How well do first-principles methods describe TmVO4 (I41/amd)?

Band gap. Calculations give 5.19 eV with HISS, 1.39 eV with r²SCAN, 0.25 eV with GGA-PBE, 0.00 eV with GAM and 4.48 eV with HSE. Measurements give 3.7 eV (optical measurement).

C66. Calculations give 22.6 GPa with r²SCAN. In the lab it is 16 GPa (quoted from Melcher).

Lattice constant a. Calculations give 7.054 Å with GGA-PBEsol, 7.12 Å with PBE+U and 7.156 Å with GGA-PBE. Measurements give 7 Å (diffraction), 7.071 Å (zircon), 7.014 Å (tetragonal) and 7.068 Å (powder).